Computed values

Calculations on Bi2S3 [R-3m] with LDA yield a density of states within about 0.2 eV of the Fermi level of 0.241 states/eV per atom. With vdW-DF-cx, we obtain for Be1 Pb1 S1 Te1 [R3m, rhombohedral] (-1.2% axial strain in the [112̄0] direction) a mean Fermi velocity of 11.28 10⁵ m/s. Calculations on Co1 Te1 [P6₃/mmc, hexagonal] ((0001) biaxial strain, ε = -1.5%) with r²SCAN+SOC yield a volume of 17.0 Å³ per atom. Calculations on rhombohedral Sb [R-3m] (-2% biaxial strain in the (10-10) plane) with vdW-DF-C09 (remark: doubtful) yield a density of states within about 0.2 eV of the Fermi level of 0.083 states/eV per atom. With PBEsol+D3(BJ), we obtain for α-CsSnI₃ [Pm3̄m, cubic] a Poisson's ratio (Hill average) of 0.305, a longitudinal speed of sound in a polycrystal of 2.613 km/s, a transverse speed of sound in a polycrystal of 1.385 km/s and an elastic Debye temperature of 130.2 K. Calculations on ordered CdSe₀.₅Te₀.₅ [Pmn2₁, orthorhombic] with PET-OMat-S (machine-learned potential) yield a volume of 33.0 Å³ per atom. With PBE, we obtain for Hf1 O8 Ti2 Zr1 [Pmmm, orthorhombic] ((001) biaxial strain, ε = -1%) a calculated smallest direct gap of 1.942 eV. Calculations on bronze-phase TiO₂ (+2% axial strain in the [010] direction) with PBE yield a volume of 12.3 Å³ per atom. Experiment gives unstrained TiO2 (P42/mnm) a volume of 10.41 Å³/atom (diffraction). Calculations on In3PAs2 [Imm2] with PBEsol+D3(BJ) yield a formation energy of -0.15 eV per atom. With MACE-MPA-0 (machine-learned potential), we obtain for VPtTe4 [P2/m] (remark: doubtful: it includes the strain energy of another functional's geometry) a formation energy of -0.34 eV per atom. With PW91, we obtain for Ir1 Mn6 N2 Ni1 [Fm3̄m, cubic] (remark: doubtful: it includes the strain energy of another functional's geometry) a formation energy of -0.28 eV per atom. Calculations on 15R-ZnS with Stillinger-Weber (force field) yield a volume of 19.7 Å³ per atom. In the lab, it shows a volume of 19.85 Å³/atom (15-layer polytype, diffraction).